First-principles data

[r²SCANh] Cr1 Hg8 O16 Zn7 in R3̄m, #166: formation energy = -1.0 eV/atom
[hybrid DFT (HSE06)] Tl2LaCl5 in Pnma: formation energy = -1.9 eV/atom
[r²SCAN+rVV10] Zr2N2S in P63/mmc: formation energy = -2.0 eV/atom
[r²SCAN+rVV10] Cd1 Pd2 Sm2 in P4/mbm, #127: formation energy = -0.8 eV/atom
[DFT (r2SCAN)] Sc5CO5 in C2/m: formation energy = -3.1 eV/atom
[DFT (r2SCAN)] As6 Ca5 Sn2 in Pbam, #55: formation energy = -1.0 eV/atom
[DFT (r2SCAN)] CdSc2O4 in Fd-3m: formation energy = -3.1 eV/atom
[DFT-PBEsol] Au3 Zr2 in P4/nmm, #129: formation energy = -0.6 eV/atom
[DFT (r2SCAN)] N4 Ta1 Zr3 in P6̄m2, #187: formation energy = -1.7 eV/atom
[DFT (r2SCAN)] Al3 Ca2 Sn1 in R3̄m, #166: formation energy = -0.4 eV/atom
[DFT (r2SCAN)] half-Heusler DyPtBi: formation energy = -1.2 eV/atom
[DFT (r2SCAN)] Al1 Lu4 N3 in P6₃/mmc, #194: formation energy = -1.6 eV/atom
[r²SCANh] As16 Be7 Mg1 Sn8 in I4̄, #82: formation energy = -0.3 eV/atom
[DFT (r2SCAN)] tetragonal SrTiO₃: formation energy = -3.5 eV/atom [observed: SrTiO3 (Pm-3m): formation enthalpy -398.9 kcal/mol]
[r²SCAN+rVV10] Ag2 Ge1 K2 S4 in Fddd, #70: formation energy = -0.8 eV/atom
[DFT (r2SCAN)] Co2MnGa in P4/mmm: formation energy = -0.2 eV/atom [observed: Co2MnGa (Fm-3m): formation enthalpy -120 kJ/mol (powder, 298 K, high-temperature direct synthesis calorimetry)]